{"compound": "Al3GaN4", "space_group": "#6", "system": "Pm order with 33% unlike pairs", "method": "WC", "remark": "doubtful: it includes the strain energy of another functional's geometry", "total energy with respect to the Pmc21 configuration with 42% unlike-atom pairs [meV atom⁻¹]": 2.553}
{"compound": "SrVN2", "space_group": "P4/nmm", "system": "at 20 GPa", "method": "GGA-PBEsol", "N(E) within ~0.2 eV of EF [states/eV per atom]": 0.622}
{"compound": "Mo2NbS8Ti", "space_group": "#156", "system": "+2% biaxial strain in the (0001) plane", "method": "GFN1-xTB (tight binding)", "volume [Å³/atom]": 17.7}
{"compound": "paraelectric hexagonal YMnO3", "space_group": "P63/mmc", "system": "spins ferromagnetic", "method": "GGA-PBEsol", "volume [Å³/atom]": 12.3, "measured": "YMnO3 (P63cm): volume 12.41 Å³/atom (293 K, diffraction)"}
{"compound": "HfSnTe8Zr2", "system": "2D slab", "method": "AM05", "remark": "doubtful", "N(E) within ~0.2 eV of EF [states/eV per atom]": 0.284}
{"compound": "cubic ZrO2", "space_group": "Fm-3m", "system": "at 12 GPa", "method": "GGA-PBE", "computed lowest direct bandgap [eV]": 3.912, "measured": "ZrO2 (monoclinic, P21/c) at ambient pressure: smallest direct gap 5.3 eV (electron energy loss spectroscopy)"}
{"compound": "NbSi2Ti", "space_group": "#71", "system": "-2.4% uniaxial strain along [010]", "method": "GGA-PBEsol", "unit cell dimension a [Å]": 3.550, "length of lattice vector b [Å]": 4.371, "length of lattice vector c [Å]": 7.563, "ρ [g/cm3]": 5.573, "nearest-neighbor distance averaged over all atoms [Å]": 2.583, "minimum distance from Nb to its nearest neighbors [Å]": 2.615}
{"compound": "GaInPSb", "space_group": "#156", "method": "optB86b-vdW", "remark": "doubtful: it includes the strain energy of another functional's geometry", "ΔHf [eV/atom]": -0.09}
{"compound": "Al3PtRu4Ti2", "space_group": "#160", "system": "-1.5% uniaxial strain along [0001]", "method": "r2SCAN meta-GGA", "unit cell dimension a [Å]": 4.301, "length of lattice vector c [Å]": 25.81, "ρ [g/cm3]": 9.350, "nearest-neighbor distance averaged over all atoms [Å]": 2.552, "minimum distance from Ru to its nearest neighbors [Å]": 2.491, "longest center-to-vertex distance in the Ru coordination polyhedron [Å]": 3.043}
{"compound": "alpha-quartz germania", "method": "GW (G₀W₀@PBE)", "computed VBM–CBM gap [eV]": 5.97, "measured": "band gap 6.6 eV (hexagonal, quartz type)"}
{"compound": "S5SeSn3", "space_group": "#156", "system": "-0.75% biaxial strain in the (0001) plane", "method": "PET-MAD-S 1.6+D3(BJ) (machine-learned potential)", "volume [Å³/atom]": 23.1}
{"compound": "lanthanum tantalate", "space_group": "#13", "system": "-0.5% uniaxial strain along [001]", "method": "r²SCAN+rVV10", "effective mass of electrons [m₀]": 1.56}
{"compound": "In4S3Se", "space_group": "#164", "system": "P-3m1 order with 0% unlike pairs", "method": "r²SCAN+D3(BJ)", "ΔHf [eV/atom]": -0.72}
{"compound": "AgGdI6Na2", "space_group": "#146", "method": "PBE+U", "highest spin moment of any atom [μ_B]": 6.870}
{"compound": "TaSbO5", "space_group": "I4mm", "method": "GGA-PBE", "volume [Å³/atom]": 19.2}
{"compound": "CdHgSSe", "space_group": "#156", "system": "-1.6% uniaxial strain along [0001]", "method": "HSE06 hybrid DFT", "computed lowest direct bandgap [eV]": 0.517}
{"compound": "germanium selenide", "system": "2D slab, +1.5% biaxial strain in its plane", "method": "r²SCAN+rVV10", "E_vac − E_CBM [eV]": 4.35}
{"compound": "P", "system": "sheet", "method": "r2SCAN meta-GGA", "computed VBM–CBM gap [eV]": 1.08}
{"compound": "CaO2Zn", "space_group": "#156", "method": "DFT-LDA", "isotropic shear modulus μ (Hill approximation) [GPa]": 22.45, "Hill Young's modulus EH [GPa]": 63.04, "single-crystal elastic constant C11 [GPa]": 146.8, "single-crystal elastic constant C12 [GPa]": 90.29, "single-crystal elastic constant C13 [GPa]": 94.26}
{"compound": "Al2LaO6Sc", "space_group": "#123", "method": "SevenNet-0 (machine-learned potential)", "volume [Å³/atom]": 10.4}
{"compound": "AsNb2P3", "space_group": "#8", "method": "GGA-PBEsol", "ΔHf [eV/atom]": -0.73}
{"compound": "Cr3S4", "system": "sheet, on the lattice of Cr3Se4", "method": "RPBE", "E_vac − EF [eV]": 5.41}
{"compound": "AlAsInSb", "space_group": "#160", "method": "DFT-LDA", "K0 [GPa]": 58}
{"compound": "cubic perovskite CrF3Tl", "method": "GGA-PBEsol", "N(E) within ~0.4 eV of EF [states/eV per atom]": 0.217, "spin polarization near the Fermi level [%]": 96.47, "highest spin moment of any atom [μ_B]": 3.175}